PBE run on YSi2VO8 [I-4m2], in the unit cell of InSi2VO8 finished: calculated min. direct gap = 1.011 eV
PBE run on A15 Cr3Ge, +2% biaxial strain parallel to (001) finished: density of states within about 0.2 eV of the Fermi energy = 0.814 states/eV per atom, strain energy = 12.84 meV per atom, mean in-plane stress (negative in compression) = 8.807 GPa
PBEsol run on MoCoSi [F-43m], -3% biaxial strain in the (001) plane finished: density ρ = 7.559 g/cm^3, average distance from each atom to its closest neighbor = 2.357 Å, shortest bond length from Co to its first coordination sphere = 2.357 Å, maximum first-shell bond length around cobalt = 2.357 Å, out-of-plane strain ε⊥ for the (001) orientation = 3.259 %
PET-MAD-S 1.6 (machine-learned potential) run on Si8CGe7 [Amm2], [100] axis strained uniaxially by +2% finished: strain energy = 3.181 meV per atom, tension-positive uniaxial stress = 2.565 GPa
LDA run on V2AlC MAX phase [P63/mmc], +3% uniaxial strain along [0001] finished: V/N = 12 A^3/atom
PBE run on Ti3VSi4 [Pmmm], +3% biaxial strain parallel to (010) finished: V/N = 14 A^3/atom
PET-OMat-S (machine-learned potential) run on KAgCl2 [P4/mmm] (remark: without LO-TO splitting) finished: top zone-centre optical mode = 223 cm-1
PBEsol run on LiCo2GaO4 [C2/m], +1% biaxial strain parallel to (001) finished: V/N = 10 A^3/atom
PBEsol run on InGaAlN3 [Cc] finished: effective mass of electrons = 0.18 mₑ
CHGNet 0.3.0 (machine-learned potential) run on hcp La [P63/mmc], relaxed from hcp finished: V/N = 38 A^3/atom; vs expt.: La (Fm-3m): volume = 37.13 Å³/atom (diffraction)
PBE+U run on Gd2Pd2Sn [P4/mbm] finished: cell parameter a = 7.817 Å, unit-cell edge length c = 3.755 Å
LDA run on ordered Mg0.5Zn0.5O [R-3m] finished: V/N = 9 A^3/atom